Simulation summary

1. rhombohedral Ba2PBr in R-3m: DD-RSH-CAM with spin-orbit coupling calculated Eg 2.4 eV
2. tetragonal SrSO4 in I-42m: HSE06 calculated Eg 7.5 eV
3. rhombohedral CaPb2WO6 in R3: HSE06 calculated Eg 3.5 eV
4. rhombohedral AgTa(BO3)2 in R-3: r2SCAN calculated Eg 3.2 eV
5. orthorhombic GdAu3 in Pmmn: r2SCAN calculated Eg 0.0 eV
6. orthorhombic SrBe2F6 in Fmm2: HSE06 calculated Eg 9.5 eV
7. monoclinic RbAu2Se2 in C2/m: r2SCAN+rVV10 calculated Eg 1.4 eV
8. tetragonal Ca2InTaO6 in I4/m: r2SCAN calculated Eg 4.7 eV
9. orthorhombic NaSe in Amm2: HSE06 calculated Eg 0.8 eV
10. MgZn3S4 in P3m1: r2SCANh calculated Eg 3.3 eV [expt.: Zn0.75Mg0.25S (alloy, P63mc): band gap 3.95 eV (film, 300 K, optical transmission)]
11. hexagonal Cs2KZn3As3 in P-62m: HSE06 calculated Eg 1.1 eV
12. tetragonal Rb2CuAgC4 in I4/mmm: DD-r2SCANH with spin-orbit coupling calculated Eg 4.4 eV
13. Cu2O in Pn-3m: PBE calculated Eg 0.5 eV [expt.: band gap 2.2 eV (0 K)]
14. tetragonal VRe2 in I4/mmm: r2SCAN calculated Eg 0.0 eV
15. monoclinic Li2CdSiS4 in Pc: HSEsol calculated Eg 4.3 eV [expt.: Li2CdSiS4 (Pmn21): band gap 3.76 eV]
16. tetragonal Fr2TlBr5 in P4/mmm: r2SCAN+rVV10 calculated Eg 1.1 eV
17. tetragonal LiSrTaO4 in P4/nmm: HSE06 calculated Eg 3.6 eV
18. monoclinic Zn2AlGe2As5 in C2: HSE06 calculated Eg 1.2 eV
19. tetragonal NaGaSiS4 in I-4: HSEsol calculated Eg 3.9 eV
20. PdSiBr7 in P-1: HSE06 calculated Eg 1.4 eV
21. tetragonal Fe2O(PO4) in I41md: PBE0 calculated Eg 1.9 eV
22. Bi2O2(TeO3) in Cmc21: r2SCAN+D3 calculated Eg 2.9 eV [expt.: Bi2O2(TeO3) (Aem2): band gap 3.21 eV]
23. tetragonal ZnThSnBr8 in I-4: HSE06 calculated Eg 3.9 eV
24. wurtzite ZnO in P63mc: r2SCAN calculated Eg 1.2 eV [expt.: band gap 3.2 eV (wurtzite)]
25. triclinic LiB2F7 in P-1: r2SCAN calculated Eg 9.6 eV
26. orthorhombic LiClO4 in Cmcm: r2SCAN+rVV10 calculated Eg 6.9 eV
27. orthorhombic K2PdAs2 in Cmcm, start: r²SCAN: GW (G0W0@r2SCAN) calculated Eg 1.3 eV
28. hexagonal YPt2Pb in P63/mmc: r2SCAN calculated Eg 0.0 eV
29. trigonal Au3IrI6 in P312: r2SCAN+D4 calculated Eg 1.7 eV
30. triclinic Cs34Sr7S24 in P1: HSE06 calculated Eg 2.9 eV
31. orthorhombic LaYO2(C2O4) in Fmm2: HSE06 calculated Eg 4.9 eV
32. monoclinic HfTeS in Cm: HSE06 calculated Eg 0.8 eV